Simulation summary

1. Ba2MnB2O6 [#166]: PBEsol (remark: not the ground state) ΔHf -2.58 eV/atom
2. Sn3Se2Te4 [P-6m2]: PBEsol calculated energy gap 0.00 eV
3. BiSbS4 [P1]: r2SCAN+D3(BJ) unit-cell edge length a 3.965 Å, lattice parameter b 8.037 Å, c 9.517 Å, ρ_calc 5.334 g cm⁻³, mean nearest-neighbour (NN) spacing 2.380 Å
4. Fe3Ni4 [R3]: PBEsol+DMFT maximum PM-phase persistent d-shell moment 2.136 μB, largest unscreened (instantaneous) d-shell local moment 2.541 μB
5. TaVW6S12Se4 [Imm2]: rVV10 ρ_calc 7.264 g cm⁻³, mean nearest-neighbour (NN) spacing 2.469 Å, unit-cell edge length a 3.264 Å, lattice parameter b 50.47 Å, c 5.650 Å, mean distance d_avg of the 6 nearest atoms from the V site 2.517 Å
6. InBSb2 [#160]: LDA ΔHf 0.44 eV/atom
7. RbClF [#139]: PBEsol single-crystal elastic constant C33 60.69 GPa, single-crystal elastic constant C44 4.55 GPa, Poisson's ratio νH in the Hill approximation 0.316, polycrystalline longitudinal sound velocity 3.259 km/s, aggregate shear-wave velocity VS 1.690 km/s, Debye temperature from elastic constants 194.5 K
8. lanthanum copper oxide (La3CuO6) [#10]: GW (G0W0 from r2SCAN) calculated energy gap 2.44 eV
9. intermetallic Ti2WHf3 [#123]: r2SCAN average DOS within approximately ±0.2 eV of the Fermi level 1.688 states/eV per atom
10. C3H6CrN2O6 [#11]: PBEsol0 calculated energy gap 3.61 eV
11. intermetallic Ba2IrNiZn6 [#166]: r2SCAN atomic volume 21.5 A^3/atom
12. intermetallic TaNiGa [#63]: SevenNet-l3i5 (machine-learned potential) atomic volume 14.4 A^3/atom
13. HgPbSSe [#10], at 3 gigapascals: r2SCAN atomic volume 24.2 A^3/atom
14. intermetallic ZrIrAl [#189]: r2SCAN+SOC atomic volume 17.3 A^3/atom
15. CsRbMgCrH6 [P3m1], spins alternating (10-11) planes: HSEsol (remark: doubtful: it includes the strain energy of another functional's geometry) E − E(FM start) -4.24 meV per Cr atom
16. strontium yttrium fluoride (SrY2F8) [#123]: vdW-DF-C09 lowest q = 0 optical phonon frequency ν_opt (minus sign if imaginary) 60.15 cm⁻¹
17. intermetallic FeCu12In3 [#123], +1.5% strain applied along the [100] axis: HSE06 calculated energy gap 0.00 eV
18. hexagonal lithium peroxide [#194]: TASK E_onset (α = 10 μm⁻¹) 5.797 eV, reflectance R at λ = 589 nm 5.351 %, refractive index n (λ = 589 nm) 1.602, extinction coefficient at 589 nm 0.000, refractive index n (λ = 193 nm) 1.824, extinction coefficient at 193 nm 0.616
19. ruthenium iron zinc carbide (RuFe2ZnC) [#123], at 15 gigapascals: PBEsol+DMFT calculated energy gap 0.00 eV
20. FeBr2 [C2/m], on the lattice of MnBr2: HSE06 highest spin magnetic moment among all atomic sites 3.719 μB [observed: unstrained FeBr2 (CdI2-type, P-3m1): ordered moment = 4.4 μB (for Fe)]
21. Sc2YS [R-3m]: SevenNet-l3i5 (machine-learned potential) single-crystal elastic constant C44 18.14 GPa, Poisson's ratio νH in the Hill approximation 0.329, polycrystalline longitudinal sound velocity 4.784 km/s, aggregate shear-wave velocity VS 2.415 km/s, Debye temperature from elastic constants 279.6 K
22. CsAuTeSe2 [#15]: PBEsol (remark: without LO-TO splitting) highest-frequency Γ mode without LO–TO splitting 228 cm⁻¹
23. intermetallic RhPtCu2Al2 [#42]: PET-OMAD-S (machine-learned potential) ΔHf -0.22 eV/atom
24. Ga2SiSe [Cm]: r2SCAN-L energy relative to the I-42d ordering 57.37 meV per atom
25. intermetallic IrAgCu2Al4 [#156], -0.8% strain applied along the [0001] axis: r2SCAN average DOS within approximately ±0.2 eV of the Fermi level 0.222 states/eV per atom, total energy per atom referenced to zero strain 0.869 meV per atom, uniaxial tensile stress (negative in compression) -2.056 GPa
26. scandium nickel boride (ScNi3B2) [#191]: r2SCAN average DOS within approximately ±0.2 eV of the Fermi level 0.602 states/eV per atom
27. strontium nickel oxide (Sr2NiO4) [#139], ↑↓↑↓ spin stacking of (001) planes: PBEsol magnetic moment per atom 0.00 μB/atom
28. dolomite CaMgC2O6 [#148], +1.6% strain applied along the [11-20] axis: HSE06 (remark: doubtful) harmonic mean of the directional hole effective masses 3.745 m₀
29. C6H5IN2 [P-1]: LDA ΔHf -0.09 eV/atom
30. intermetallic TaAuGa2 [#123]: TM atomic volume 16.0 A^3/atom
31. In5Ga3Se8 [Pm]: SCAN calculated Eg^dir 1.347 eV
32. manganese aluminum indium nitride (Mn2AlInN) [#123]: SCAN average DOS within approximately ±0.2 eV of the Fermi level 0.431 states/eV per atom, spin polarization near EF -48.78 %, highest spin magnetic moment among all atomic sites 3.693 μB